{"compound": "β-lithium metatitanate", "space_group": "C2/c", "method": "an optimally tuned hybrid", "calculated energy gap [eV]": 5.41}
{"compound": "diamond cubic silicon", "space_group": "Fd-3m", "system": "without spin polarization", "method": "r2SCAN+rVV10", "ΔHf [eV/atom]": 0.00}
{"compound": "Al2AsP", "space_group": "P-4m2", "method": "diffusion Monte Carlo on cohesion (with LDA's fixed nodes, against r2SCAN)", "ΔE_coh (DMC − DFT) [eV/atom]": -0.01}
{"compound": "strontium palladium arsenide SrPd2As2", "space_group": "I4/mmm", "method": "the RPA on formation and cohesion (on r2SCAN's orbitals)", "RPA cohesive energy [eV/atom]": 3.67, "ΔEf^RPA [eV/atom]": -0.811}
{"compound": "VCo2Ni intermetallic", "space_group": "R-3m", "method": "r²SCAN", "volume per atom [A^3/atom]": 10.9}
{"compound": "vanadium nitride V3N2", "space_group": "Pmn21", "system": "(120) slab", "method": "r²SCAN", "surface energy [J m⁻²]": 2.46}
{"compound": "Sc3ZnGa2", "space_group": "P-3m1", "method": "r²SCAN", "calculated energy gap [eV]": 0.00}
{"compound": "CsCl-type AuZn", "observed": "volume = 15.58 Å³/atom (diffraction)", "method": "r²SCAN", "volume per atom [A^3/atom]": 15.6}
{"compound": "zinc vanadium oxide Zn2VO4", "space_group": "P4122", "method": "r2SCAN+rVV10", "remark": "the magnetic order is undecided", "highest magnetic moment on any atom [μ_B]": 0.80, "saturation magnetization [T]": 0.16, "energy change from FM to the most stable non-FM ordering [meV per magnetic atom]": 0.0}
{"compound": "Sr2AlO3F", "space_group": "P4/nmm", "system": "gap: HSE06, wavelength: 589, thickness: 500", "method": "an independent-particle absorption spectrum (r2SCAN, shifted to HSE06's gap)", "calculated absorption onset relative to the band gap [eV]": 0.92, "index of refraction n for 589 nm light": 1.75, "optical birefringence at 589 nm": 0.019}
{"compound": "LaPt2Si2", "space_group": "I4/mmm", "method": "r²SCAN", "volume per atom [A^3/atom]": 18.4}
{"compound": "lead nickel fluoride PbNiF6", "space_group": "R-3", "method": "r2SCAN+U", "density [g cm⁻³]": 5.87, "energy above the lowest-energy combination of other phases [meV per atom]": -26}
{"compound": "As2TeS2", "space_group": "C2", "method": "HSE06, with r2SCAN's spin-orbit correction", "calculated absorber band gap in the cell [eV]": 1.59}
{"compound": "tantalum niobium telluride TaNbTe4", "space_group": "P1", "method": "r2SCAN+rVV10", "density [g cm⁻³]": 8.15, "energy above the lowest-energy combination of other phases [meV per atom]": 8, "atomisation energy per atom [eV/atom]": 4.67, "DOS at EF [per eV per atom]": 0.36}
{"compound": "Ba2CeMnO5", "space_group": "Pnma", "method": "HSE06", "average altermagnetic spin splitting (HSE06) [eV]": 0.003}
{"compound": "cobalt manganese vanadium oxide CoMnV4O12", "space_group": "C2/m", "method": "r2SCAN+U", "ΔHf [eV/atom]": -2.23}
{"compound": "Sr3VO6", "space_group": "Cm", "method": "HSE06", "calculated energy gap [eV]": 2.51}
{"compound": "HfMn2 intermetallic", "space_group": "P63/mmc", "method": "r²SCAN", "density [g cm⁻³]": 10.08, "energy above the lowest-energy combination of other phases [meV per atom]": -76, "atomisation energy per atom [eV/atom]": 4.46, "DOS at EF [per eV per atom]": 0.49}
{"compound": "NdZnAsO", "space_group": "P4/nmm", "system": "(102) surface", "method": "r²SCAN", "surface energy [J m⁻²]": 0.73}
{"compound": "barium copper oxide Ba10Cu5O17", "space_group": "Immm", "method": "r²SCAN", "remark": "the magnetic order is undecided", "highest magnetic moment on any atom [μ_B]": 0.08, "saturation magnetization [T]": 0.01, "abs((N_↑ − N_↓)/(N_↑ + N_↓)) at EF [%]": 10, "energy change from FM to the most stable non-FM ordering [meV per magnetic atom]": 4}
{"compound": "AgCuIn2Sn2S8", "space_group": "Imm2", "method": "r²SCAN", "volume per atom [A^3/atom]": 21.7}
{"compound": "Y2CTe", "space_group": "R-3m", "method": "r²SCAN", "shear modulus G [GPa]": 60, "elastic modulus [GPa]": 148}
{"compound": "NiAs-type titanium monoantimonide(11-23)", "method": "r²SCAN", "work function φ [eV]": 4.32}
{"compound": "Li3Rh2Sn3 intermetallic", "space_group": "Pn-3m", "method": "r²SCAN", "ΔHf [eV/atom]": -0.49}